## rhombohedral YTlSe2 (space group R-3m, No. 166)
r²SCAN results
volume: 29.1 Å³ per atom

## In2GaN3 (space group P-3m1), on the lattice of Sc2GaN3
GW (G0W0@PBE) results
computed bandgap energy: 1.69 eV

## A15 Ta3Si
LDA results
remark: doubtful: it includes the strain energy of another functional's geometry
E_f: -0.30 eV atom⁻¹
observed: Ta3Si (P42/n): formation enthalpy = -36.9 kcal/mol (298 K)

## zinc-blende CdTe (space group F-43m), at 1 GPa
r2SCAN+rVV10 results
computed Eg (direct): 1.230 eV
observed: CdTe (zincblende, F-43m) at ambient pressure: band gap = 1.4 eV

## GaAlN2 (space group P4/nmm), on the lattice of ScAlN2
GGA-PBEsol results
average nearest-neighbor distance: 2.066 Å
average nearest-neighbor distance at the 6-coordinate Ga site: 2.162 Å

## hexagonal YRu3B2 (space group P6/mmm, No. 191)
PET-OMAD-S (machine-learned potential) results
bulk modulus: 226 GPa

## hexagonal TiNbCo6 (space group P-6m2, No. 187)
r²SCAN results
elastic stiffness coefficient c33: 476.3 GPa
elastic stiffness coefficient c44: 113.2 GPa
isotropic Poisson ratio (VRH): 0.284
polycrystalline longitudinal sound velocity: 6.779 km/s
speed of sound (shear waves, polycrystal): 3.722 km/s
θD from the mean sound velocity: 548.3 K

## alpha-B, under biaxial strain of -2.4% in the (10-10) plane
GGA-PBEsol results
mh* (harmonic average over directions): 0.273 mₑ
strain energy: 15.63 meV per atom
⟨σ∥⟩ (tension positive): -15.11 GPa
observed: unstrained B (β-rhombohedral, R-3m): hole mass = 1.8 m_e

## trigonal AlBN2 (space group P3m1, No. 156), -0.75% uniaxial strain parallel to [1-100]
GGA-PBEsol results
isotropic Poisson ratio (VRH): 0.261
polycrystalline longitudinal sound velocity: 11.60 km/s
speed of sound (shear waves, polycrystal): 6.592 km/s
θD from the mean sound velocity: 1083 K

## rhombohedral B2PSb (space group R3m, No. 160), (0001) biaxial strain, ε∥ = +3%, ε⊥ = 0
HSE06@PBE results
computed Eg (direct): 1.808 eV

## tetragonal TiHfCN (space group P4/mmm, No. 123)
GGA-PBEsol results
intrinsic resistivity at 300 K: 14.7 μΩ·cm

## rock-salt MgS (space group Fm-3m), +1% uniaxial strain along [001]
revPBE+D3(BJ) results
computed bandgap energy: 2.97 eV

## chalcopyrite CuInS2
GGA-PBEsol results
elastic stiffness coefficient c44: 38.69 GPa
isotropic Poisson ratio (VRH): 0.343
polycrystalline longitudinal sound velocity: 4.790 km/s
speed of sound (shear waves, polycrystal): 2.341 km/s
θD from the mean sound velocity: 284.8 K
observed: Debye temperature = 273 K (calorimetric, low-temperature heat capacity)

## B32 LiAl, under 15 GPa
revPBE results
computed bandgap energy: 0.00 eV
observed: LiAl (NaTl type, Fd-3m) at ambient pressure: band gap = 0 eV (metallic, no gap)

## trigonal GaBP2 (space group P3m1, No. 156), under biaxial strain of +3.6% in the (0001) plane
SCAN results
computed bandgap energy: 0.92 eV

## tetragonal KLiTe (space group P4/nmm, No. 129), under 1 GPa
LDA results
computed Eg (direct): 2.538 eV

## cubic CdF2, lattice parameters set to HgF2 values
HSEsol results
computed Eg (direct): 5.376 eV
observed: unstrained CdF2 (Fm-3m): smallest direct gap = 8.7 eV

## trigonal Al3PAs2 (space group P3m1, No. 156), under biaxial strain of +2% in the (10-10) plane
GW (G0W0@PBE) results
computed Eg (direct): 2.508 eV

## Lu (space group P63/mmc), +3% biaxial strain in the (0001) plane, other dimensions held
MACE-MPA-0 (machine-learned potential) results
remark: without LO-TO splitting
highest-frequency Γ mode without LO–TO splitting: 71 cm-1

## LiTlSe2 (space group I-42d)
GGA-PBEsol results
theoretical density: 5.725 g/cm3
average nearest-neighbor distance: 2.558 Å
lattice constant a: 5.967 Å
c-axis lattice parameter: 12.03 Å
average nearest-neighbor distance at the 4-coordinate Li site: 2.523 Å

## Zr2RuC (space group P63/mmc)
GGA-PBEsol results
bulk modulus: 189 GPa

## trigonal Sc2GaN3 (space group P-3m1, No. 164)
BLYP results
computed bandgap energy: 0.94 eV

## CsCl-type IrAl, under 2.5 GPa
GGA-PBEsol results
volume: 13.2 Å³ per atom

## tetragonal HfNbC2 (space group P4/nmm, No. 129), 2/2 superlattice
GGA-PBEsol results
θD from the mean sound velocity: 640.7 K